r2SCAN meta-GGA predicts that Ca$_3$GaPt$_3$ (Cmcm) has an elastic tensor component C$_{11}$ of 131 GPa, an elastic tensor component C$_{12}$ of 61.1 GPa, an elastic tensor component C$_{13}$ of 61.2 GPa, an elastic tensor component C$_{22}$ of 98.0 GPa, an elastic tensor component C$_{23}$ of 59.9 GPa and an elastic tensor component C$_{33}$ of 111 GPa.

r²SCAN+rVV10 gives La6Co2Rh (P-31m) a formation energy from the elements of -0.1 eV atom⁻¹.

r2SCAN meta-GGA gives Al$_9$Ir$_2$Sr (P6/mmm) a volume of 19 Å³/atom.

r²SCAN+rVV10 gives CeCl6F2 (P-1) a nearest-neighbour Cl–Cl distance of 2.02 Å, a closest Ce–F contact distance of 2.24 Å and a closest Ce–Cl contact distance of 2.58 Å.

r²SCAN+U gives gadolinium iron borate (P3$_1$21) a volume of 10 Å³/atom. When GdFe3(BO3)4 (P3121) is measured, the volume is 9.90 Å³/atom (90 K, diffraction).

r2SCAN meta-GGA predicts that Ag$_2$In$_5$La$_4$ (P2/m) has a number of electrons in occupied 5d states per La atom of 2.2, an occupied La 5d band centre relative to E$_F$ of -1.85 eV, a number of electrons in occupied 4f states per La atom of 0.1, an occupied La 4f band centre relative to E$_F$ of -1.19 eV, a number of electrons in occupied 4d states per Ag atom of 9.7 and an occupied Ag 4d band centre relative to E$_F$ of -5.23 eV.

r²SCAN+rVV10 gives ordered KTe$_{0.5}$Se$_{1.5}$ (P2$_1$/c) a formation energy from the elements of -0.8 eV atom⁻¹.

r²SCAN+rVV10 predicts that C$_4$H$_7$Cl$_3$O (P2$_1$/c) has an energy above the ground-state hull of 195 meV/atom, a cohesive energy of the solid of 3.94 eV atom⁻¹ and a mass density of 1.59 g/cm3.